crystal	space group	case	functional	result	experiment
rock salt lanthanum monosulphide	Fm3̄m	-	optB86b-vdW	bulk modulus 87 GPa	bulk modulus 83 GPa (fcc)
Bi₄GeTe₇	P3̄m1	based on the r²SCAN-rVV10 crystal structure	G₀W₀@PBE	calculated lowest direct bandgap 0.89 eV	band gap 0.21 eV (powder, temperature dependence of resistivity in the intrinsic region)
B₃Cd₄GdO₁₀	Cm	-	r²SCAN	mean atomic volume 12 A^3/atom	volume 12.04 Å³/atom (293 K, diffraction)
MgCr2O4	Fd-3m	-	SCAN	spin magnetic moment μS on the chromium atom 2.39 μB	ordered moment 2.2 μB (spinel, for Cr)